DFT (PBE) predicts that AlBiFe₂O₆ (R3) (on the lattice of TiBiFe2O6) has a total magnetic moment per atom of 0.0 Bohr magnetons per atom.

MACE-MPA-0 (machine-learned potential) predicts that Ag2MnSnS4 (I-42m) has an average volume per atom of 24 Å3/atom.

PW91 gives Sn$_2$CO$_6$ (C222, No. 21) an effective mass of electrons of 0.41 m₀.

PBE+D3(BJ) gives indium aluminum antimonide (InAlSb$_2$) (P$\bar{4}$m2, No. 115) ([100] axis strained by +1%, remaining dimensions unchanged) a softest optical mode frequency at q = 0 (negative if unstable) of 48.62 cm-1.

PBE+D3(BJ) predicts that hafnium telluride (HfTe$_2$) (P$\bar{3}$m1, No. 164) has an average volume per atom of 29 Å3/atom.

DFT-LDA gives anatase HfO$_2$ (I4$_1$/amd, No. 141) an E$_f$ of -3.9 eV atom⁻¹. In experiments on HfO2 (monoclinic, P21/c), the formation enthalpy is -1144.7 kJ/mol (298 K).

PET-MAD-S 1.6 (machine-learned potential) gives tungsten molybdenum nitride (WMoN$_2$) (Pmm2, No. 25) an E$_f$ of -0.3 eV atom⁻¹.

DFT (PBEsol) gives TaTi$_2$Si$_3$C$_6$ (P3m1, No. 156) an E$_f$ of -0.1 eV atom⁻¹.

SCAN predicts that GeSi$_2$O$_6$ (C222, No. 21) has a calculated VBM–CBM gap of 5.4 eV.

DFT-LDA predicts that a 2D slab of Ge$_2$MoCrTe$_6$ (-1% in-plane biaxial strain) has a density of states within about 0.2 eV of the Fermi energy of 0.398 states/eV per atom, a spin polarisation near the Fermi level of 24.31 % and a largest atomic spin magnetic moment of 2.882 μ_B.

HSE06@PBE gives magnesium oxide (MgO) (Fm$\bar{3}$m, No. 225) (+4.5% isotropic strain within the (111) plane) a calculated E$_g$ (direct) of 5.481 eV. In the lab, unstrained MgO (Fm-3m) shows a band gap of 7.8 eV.

DFT-LDA gives Pu2C3-type Y$_2$C$_3$ (+1.5% isotropic strain within the (001) plane) a density of states within about 0.4 eV of the Fermi energy of 0.355 states/eV per atom.

DFT (PBE) predicts that niobium molybdenum nitride (Nb$_5$MoN$_6$) (P$\bar{6}$m2, No. 187) (remark: doubtful: it includes the strain energy of another functional's geometry) has an E$_f$ of -1.0 eV atom⁻¹.

MACE-MPA-0 (machine-learned potential) gives sodium lead oxide (Na$_4$PbO$_3$) (Cc, No. 9) a shear modulus (VRH average) of 12.51 GPa, a modulus of elasticity (Hill average) of 32.41 GPa, a polycrystalline Poisson's ratio ν (Hill average) of 0.295, a polycrystalline P-wave velocity of 3.284 km/s, a transverse elastic wave velocity in the polycrystal of 1.770 km/s and a Θ$_D$ (elastic) of 224.3 K.

DFT (r2SCAN) gives strontium hafnium titanium oxide (Sr$_2$HfTiO$_6$) (Pmm2, No. 25) (+3% isotropic strain within the (001) plane) (remark: doubtful) an orientationally averaged effective hole mass (harmonic average) of 1.458 m₀ and a strain energy of 25.39 meV/atom.

GLLB-SC predicts that a sheet of GaBCO has an effective mass of electrons of 0.55 m₀.

PET-MAD-S 1.6+D3(BJ) (machine-learned potential) predicts that Sn$_3$GeSe$_8$ (C2/m, No. 12) has a relative energy E$_{rel}$ (reference: P$\bar{3}$m1 ordering) of 0.048 meV/atom.

DFT (PBE) gives La2TiAlSe6 (P4/mmm) a Fermi-level density of states of 0.542 states/eV per atom.

DFT (PBE) predicts that LuSi$_2$TaO$_8$ (I$\bar{4}$, No. 82) (+1.2% isotropic strain within the (001) plane) has an out-of-plane strain ε$_⊥$ for the (001) orientation of -1.069 %.

DFT (PBE) gives Fe$_3$Ag$_3$Ga$_2$ intermetallic (Pmmm, No. 47) a density of states within about 0.2 eV of the Fermi energy of 0.729 states/eV per atom, a spin polarisation near the Fermi level of -44.62 % and a largest atomic spin magnetic moment of 2.600 μ_B.

r²SCAN+rVV10 gives a 2D slab of VSeTe (uniaxial ε = +3% along the shortest lattice translation) a total magnetic moment per atom of 0.3 Bohr magnetons per atom.

RPBE predicts that lead scandium tantalum oxide (Pb$_2$ScTaO$_6$) (Amm2, No. 38) (remark: doubtful) has an effective mass of electrons of 0.41 m₀.

PET-MAD-S 1.6 (machine-learned potential) gives platinum palladium silicide (PtPdSi) (Amm2, No. 38) (remark: without LO-TO splitting) a highest optical phonon frequency at Γ of 359 cm-1.

AM05 predicts that lithium tantalum oxide (LiTaO$_3$) (Cmcm, No. 63) has an E$_f$ of -2.6 eV atom⁻¹. In the lab, LiTaO3 (hexagonal, R3c) shows a formation enthalpy of -1419.2 kJ/mol (298 K).